Calculated properties

orthorhombic BaSrMgHgN (No. 47) by BEEF-vdW → near-Fermi-level density of states (DOS, window half-width ≈ 0.4 eV) 0.645 states/eV per atom
tetragonal MnCo₃Al₄(110) surface (No. 123), 4.0 Å thick layer by HSEsol (remark: doubtful) → work function φ 4.47 eV
orthorhombic Cd₃Hg₂Te₅(100) surface (No. 44), 6.9 Å thick layer by HSE → E_surf 0.21 J m-2
monoclinic Ca₃Pd₂Au₇(100) surface (No. 12), 13.5 Å thick layer by r2SCAN+SOC (remark: doubtful: it includes the strain energy of another functional's geometry) → E_surf 1.01 J m-2
β-WB (Cmcm), (100) surface, 4.7 Å film by SevenNet-0 (machine-learned potential) → E_surf 2.83 J m-2
hexagonal YScPt₄Al₂ (No. 187), neutral Al antisite on the Y site, 32-atom supercell, elemental reference states by r2SCAN+SOC (remark: doubtful: it includes the strain energy of another functional's geometry) → formation energy 1.87 eV
monoclinic Nb₂Ti₃C₅(100) surface (No. 12), 17.8 Å thick layer by r2SCAN+SOC → near-Fermi-level density of states (DOS, window half-width ≈ 0.2 eV) 0.291 states/eV per atom
tetragonal K₆ZnCdH₁₀ (No. 121) by WC (remark: doubtful: it includes the strain energy of another functional's geometry) → E_f -0.22 eV/atom
tetragonal Al₂S₂Se (No. 109) by r²SCAN → me* 0.40 m₀
Mo3VS4Te4 (Imm2) by r2SCAN+rVV10 → near-Fermi-level density of states (DOS, window half-width ≈ 0.4 eV) 0.384 states/eV per atom
Y₂HfGa₂, (100) film, thickness ≈ 14 Å, indices referred to the ordered cell, Pb substituted for the outermost Ga by HSE → theoretical bandgap energy 0.00 eV
BaGa₃Al, (100) film, approximately 11 Å thick, with Mg on the outermost Al sites by HISS → theoretical bandgap energy 0.00 eV
orthorhombic Ag₂Nb₂Se₅S (No. 38) by GGA-PBEsol → near-Fermi-level density of states (DOS, window half-width ≈ 0.4 eV) 0.205 states/eV per atom, mixing energy relative to AgNbSe₃ and AgNbS₃ in the Cmcm structure -2.995 meV/atom
Al2InGa3As2Sb4 (C2) by r²SCAN → E_f 0.06 eV/atom
hexagonal Y₃PdAl₃Si₂(101̄0) surface (No. 189), 5.9 Å thick layer by GGA-PBEsol → theoretical bandgap energy 0.00 eV
orthorhombic Rb₂NiAs₂(100) surface (No. 63), 13.5 Å thick layer by r²SCAN (remark: doubtful: it includes the strain energy of another functional's geometry) → E_surf 0.33 J m-2
cubic CaAlF₆(001) surface (No. 225), 12.1 Å thick layer by WC (remark: doubtful) → work function φ 9.22 eV
orthorhombic CuGeO₃, sheet, 1-layer slab by rVV10 (remark: not the ground state; doubtful) → maximum spin magnetic moment on a single atom 0.624 μ_B
monoclinic NbMo₅(010) surface (No. 12), 4.5 Å thick layer by r²SCAN → near-Fermi-level density of states (DOS, window half-width ≈ 0.2 eV) 1.144 states/eV per atom
hexagonal Nb₅Si₃ (No. 193), Pt incorporated on the Si sublattice, 1 out of 12 by HSE → near-Fermi-level density of states (DOS, window half-width ≈ 0.4 eV) 0.500 states/eV per atom
L12 NbRu₃ (No. 221), Ge incorporated on the Nb sublattice, with 12.5% germanium by MVS → near-Fermi-level density of states (DOS, window half-width ≈ 0.4 eV) 1.068 states/eV per atom
CdHg3S2Te2 (R3m), neutral Hg-on-Cd antisite, 32-atom cell by r²SCAN → average outward breathing displacement of the defect's nearest neighbours 0.005 Å, greatest distance moved by any host atom 0.025 Å
Ti3Nb2W2N7 (P3m1), Pb substituting for W (site 2 of 2), 25% Pb by HISS → near-Fermi-level density of states (DOS, window half-width ≈ 0.4 eV) 0.267 states/eV per atom
monoclinic K₂H₂VOF₅ (No. 15), Mn incorporated on the vanadium sublattice, 1 out of 4 by HSE → theoretical energy gap between occupied and unoccupied states 2.551 eV, total magnetic moment per cell 10 μ_B, maximum spin magnetic moment on a single atom 3.445 μ_B
Ga5As3Sb2 (I-4m2), (100) surface, 4.1 Å film by GGA-PBEsol → E_vac − E_CBM 3.98 eV
spinel CdAl₂O₄ by GGA-PBEsol → E_f -2.54 eV/atom [lab value: formation enthalpy = -1917 kJ/mol (298 K, Kubaschewski's thermochemical tables)]
monoclinic Y₃Cu₄Si₂ (No. 12), neutral vacant Cu site (next to 1 Cu and 2 Si), 27-atom supercell by r²SCAN → near-Fermi-level density of states (DOS, window half-width ≈ 0.4 eV) 0.446 states/eV per atom
monoclinic CaPb₂SnTe₄ (No. 10) by MACE-MPA-0 (machine-learned potential) → volume per atom 34.4 Å3/atom
tetragonal Mg₂Sn₅ (No. 127) by OFR2 → theoretical bandgap energy 0.00 eV
trigonal RbK₅P₂(112̄0) surface (No. 156), 5.7 Å thick layer by HSE → ionization energy 2.04 eV
tetragonal Sr₂Cu₄GaSn₃ (No. 115) by r²SCAN → near-Fermi-level density of states (DOS, window half-width ≈ 0.4 eV) 0.405 states/eV per atom
cubic TiCu₂Ga (No. 225) by MACE-MPA-0 (machine-learned potential) → E_f -0.26 eV/atom